Computed values

- F5O2Pd (space group P1), at 0.5 GPa: PBEsol+DMFT long-time d-shell moment in the paramagnet (maximum over sites) 0.038 μB, maximum short-time (τ = 0) d-shell moment 1.022 μB, mass enhancement factor 1.004
- Ti3Se4 (space group P63/m): DFT (PBEsol) computed band-gap energy 0.00 eV [measured: Ti3Se4 (C2/m): band gap 0 eV (metallic, no gap)]
- Nb2SSiTe (space group P3m1): r2SCAN+D3(BJ) density 5.982 g/cm^3, nearest-neighbor distance averaged over all atoms 2.571 Å, unit cell dimension a 3.590 Å, lattice constant c 9.290 Å, average Si-site bond length (6 nearest neighbors) 2.502 Å
- α-tin(II) selenide: r2SCAN+rVV10 electron band mass 0.22 m_0